Simulation summary

Zr2Al in I4/mcm | LDA | density of states N(E) averaged over approximately E_F ± 0.2 eV: 1.148 states/eV per atom
Ta in Im-3m | PBE | density of states N(E) averaged over approximately E_F ± 0.4 eV: 1.310 states/eV per atom
zinc-blende AlP, (110)-oriented surface, t_film = 17.4 Å | r2SCAN | surface energy σ: 1.0 J m⁻²
WMoGe2Si2 in P4mm | TPSS | density of states N(E) averaged over approximately E_F ± 0.4 eV: 0.182 states/eV per atom
InAl2Sb3 in Imm2, (100)-oriented surface, t_film = 4.4 Å | PBEsol+D3(BJ) (remark: doubtful: it includes the strain energy of another functional's geometry) | surface energy σ: 0.7 J m⁻²
CdHgSSe in R3m, (11-20) surface, 6.4 Å film | revPBE+D3(BJ) | VBM depth below vacuum: 5.5 eV
ZrO2 in P42/nmc, (100) surface, 8.9 Å film | PBEsol | electron affinity (EA): 2.1 eV [experiment: ZrO2 (phase not stated): electron affinity = 2.5 eV]
zinc-blende GaAs in F-43m, (110) surface, 22.0 Å film | SCAN | electron affinity (EA): 4.1 eV [experiment: electron affinity = 4.07 eV (single crystal, (110) face, photoelectric threshold minus gap)]
ordered Al0.625Ga0.375N in Cm | PBE | energy relative to the composition-weighted average of GaN and AlN in their P63mc forms: 4.764 meV atom⁻¹
AlNbO4 in Pbcn | r2SCAN | computed minimum direct band gap: 3.311 eV
Nb2CS2 in R-3m | r²SCAN+D3(BJ) | density of states N(E) averaged over approximately E_F ± 0.2 eV: 0.307 states/eV per atom
Ta2WMoS8 in Pmm2 | PBE+D3(BJ) (remark: doubtful) | density of states N(E) averaged over approximately E_F ± 0.4 eV: 0.412 states/eV per atom
In3GaN4 in R3m, (11-20) surface, 8.6 Å film | PBEsol | average nearest-neighbor distance ⟨d_NN⟩: 2.033 Å | slab thickness d between the centres of the outermost atoms: 7.224 Å | minimum atomic pair distance r_min: 1.850 Å
Ge18SnSi in Cm | GFN1-xTB (tight binding) | atomic volume: 25 Å^3/atom
CoCuSi2 in Pmc21, (010) surface, 17.0 Å film | WC (remark: doubtful: it includes the strain energy of another functional's geometry) | surface energy σ: 2.0 J m⁻²
WTe2 in Pmn21 | optB86b-vdW | density of states N(E) averaged over approximately E_F ± 0.4 eV: 0.293 states/eV per atom
AlB2-type LuB2 in P6/mmm, (11-20)-oriented surface, t_film = 8.0 Å | r2SCAN | average nearest-neighbor distance ⟨d_NN⟩: 2.025 Å | slab thickness d between the centres of the outermost atoms: 6.758 Å | minimum atomic pair distance r_min: 1.641 Å
ordered Al0.25Ga0.75P in P-43m | PBEsol | unit-cell edge length a: 5.446 Å
NaInSe2 in R-3m | PBEsol | unit-cell edge length a: 3.966 Å | c: 20.88 Å [experiment: a = 3.972, c = 20.89 Å (powder, X-ray diffraction)]
ScNbO4 in C2/c | r2SCAN | formation enthalpy: -3.3 eV atom⁻¹
WSSe, P substituting for S in a sheet, 1 in 12 | PBE0@PBE (remark: doubtful) | electron affinity (EA): 5.1 eV
NiIrGe in P4/nmm | PBEsol | formation enthalpy: -0.2 eV atom⁻¹
theta-Al2O3 | PBE | unit-cell edge length a: 11.94 Å | unit-cell edge length b: 2.941 Å | c: 5.671 Å [experiment: a = 11.854, b = 2.904, c = 5.622 Å (neutron powder diffraction, on the paper's own axes)]
Fe in Fm-3m, (111)-oriented surface, t_film = 11.8 Å | WC (remark: doubtful) | surface energy σ: 3.1 J m⁻² [experiment: Fe (phase not stated): mean surface energy = 1.95 J/m² (solid-vapor surface)]